DFT results

PBEsol run on hexagonal cesium manganese bromide (space group P63/mmc) (remark: not the ground state) finished: mean atomic volume = 32 Å^3/atom; vs experiment: volume = 32.76 Å³/atom (diffraction)
r2SCAN run on Ru2NiAl2 (space group I4mm) finished: mean atomic volume = 13 Å^3/atom
HSE06 run on rhombohedral lithium tantalum oxide Li7TaO6 (space group R3), Co-for-Li substitution (site 1 of 3), 1 in every 14 substituted finished: computed gap between the highest occupied and lowest unoccupied levels = 2.542 eV, M_tot per cell = 2 μ_B, largest local spin magnetic moment μ_spin = 1.948 μ_B
HSEsol run on monoclinic intermetallic Ni3Ag6In2 (space group C2/m) finished: D(E) averaged from about 0.4 eV below to about 0.4 eV above E_F = 0.325 states/eV per atom
HSE06 run on strontium monogermanide, (001)-oriented film, around 10 Å in thickness (remark: doubtful: this k-mesh is coarse for a metal) finished: work function φ = 3.1 eV
vdW-DF2 run on orthorhombic ordered Cd0.75Zn0.25Se0.25Te0.75 (space group Pmm2), Ga-for-Cd substitution (next to 1 Se and 3 Te), 1 in every 12 substituted (remark: doubtful: it includes the strain energy of another functional's geometry) finished: substitution energy E_sub = 0.5 eV
vdW-DF run on IrCo2Ga (space group F-43m) (remark: doubtful: it includes the strain energy of another functional's geometry) finished: formation energy = 0.0 eV/atom
HSE06 run on orthorhombic platinum boride Pt2B(010) surface (space group Pnnm), film thickness 11.2 Å (remark: doubtful: it includes the strain energy of another functional's geometry) finished: γ_surf = 2.1 J m⁻²
r2SCAN run on hexagonal hafnium nickel phosphide Hf2Ni12P7 (space group P-6), Zr-for-Hf substitution (18-fold site), 1 in every 4 substituted finished: unit-cell edge length a = 8.930 Å, length of lattice vector c = 3.556 Å, average nearest-neighbor distance at the 18-coordinate dopant site = 2.940 Å, change in cell volume per atom = 0.199 %
PBEsol run on CsCl-type MnNi, As-for-Mn substitution, 1 in every 16 substituted finished: substitution energy E_sub = -0.5 eV
r2SCAN run on zinc silicate phase II, Rh-for-Si substitution, 1 in every 6 substituted finished: length of lattice vector c = 6.449 Å, average nearest-neighbor distance at the 4-coordinate dopant site = 1.911 Å, change in cell volume per atom = 0.863 %
AM05 run on orthorhombic tungsten diphosphide (space group Cmc21), Al-for-W substitution, dopant: Al, 25% finished: D(E) averaged from about 0.4 eV below to about 0.4 eV above E_F = 0.300 states/eV per atom
r2SCAN run on hexagonal intermetallic Y6NiSn2 (space group P-62m), Ge-for-Sn substitution, 1 in every 6 substituted finished: substitution energy E_sub = 0.1 eV
HSE06 run on A-type yttrium oxide (space group P-3m1) finished: computed largest energy gap near the Fermi level = 5.765 eV, computed gap between the highest occupied and lowest unoccupied levels = 5.765 eV; vs experiment: Y2O3 (Ia-3): band gap = 5.6 eV (approximate value)
r2SCAN+SOC run on MgScIr4Ga2 (space group P4/mmm), Sn substituting for Ga (site 2 of 2), 25% Sn finished: D(E) averaged from about 0.4 eV below to about 0.4 eV above E_F = 0.151 states/eV per atom
HSE06 run on tetragonal Na2H4AlO4Cl (space group P4/nmm), neutral Cl monovacancy, 48-atom simulation cell finished: computed largest energy gap near the Fermi level = 4.684 eV, computed gap between the highest occupied and lowest unoccupied levels = 0.635 eV, M_tot per cell = 1 μ_B, largest local spin magnetic moment μ_spin = 0.029 μ_B